Computed values

## Co2HfSi2 (cobalt hafnium silicide) (I4/mmm)
r2SCAN+rVV10 results
remark: doubtful: the average over energy may be far from the value at the Fermi level itself, and can even change the other way
density of states within about 0.2 eV of the Fermi energy: 0.431 states/eV per atom

## V2MoSi2 (P4/mbm)
GGA-PBEsol results
lowest zone-center optical phonon frequency (negative if imaginary): 118.0 cm⁻¹

## BaCrS2O8 (R-3)
WC results
density of states within about 0.4 eV of the Fermi energy: 0.232 states/eV per atom
DOS spin polarization near E_F: 100 %
max. atomic spin moment m_s: 3.688 μ_B

## Na3NiO2 (sodium nickel oxide) (P4_2/mnm), spins ferromagnetic
r²SCAN results
magnetic moment: 0.17 Bohr magnetons per atom

## B2 NbRu (Pm-3m)
rSCAN results
volume per atom: 15.7 Å³ per atom
experiment: volume = 16.14 Å³/atom (diffraction)

## PtGe7SeTe7 (Cm)
PET-OMat-S (machine-learned potential) results
lowest zone-center optical phonon frequency (negative if imaginary): 29.68 cm⁻¹

## Fe6GaTl intermetallic (P4/mmm)
HSE06 results
remark: doubtful: it relaxed to a cell whose proportions differ from the given one's by over 8%
volume per atom: 14.1 Å³ per atom

## RbFeO6I (P312), at 10 GPa
MACE-MPA-0 (machine-learned potential) results
volume per atom: 14.0 Å³ per atom

## Ni5AlAs (nickel aluminum arsenide) (P4/mmm)
GGA-PBEsol results
theoretical bandgap energy: 0.00 eV

## Zr2AuIn3 (R-3m)
WC results
theoretical bandgap energy: 0.00 eV

## HfPd2Cu intermetallic (P4/mmm)
BEEF-vdW results
density of states within about 0.2 eV of the Fermi energy: 0.336 states/eV per atom
mean Fermi velocity ⟨v_F⟩: 6.118 10⁵ m/s
energy difference ΔE with respect to the I4/mmm phase: 58.39 meV atom⁻¹

## C6H6B2F2O4 (P-1)
HSE06+D3 results
theoretical minimum direct band gap: 4.128 eV